Computed values

- BaVAs$_{2}$O$_{8}$ in C2/m: r2SCAN meta-GGA volume 14.4 Å³/atom [experiment: BaVAs2O8 (P21/c): volume = 13.99 Å³/atom (diffraction)]
- ZnHgSSe in P3m1: Stillinger-Weber (force field) volume 24.0 Å³/atom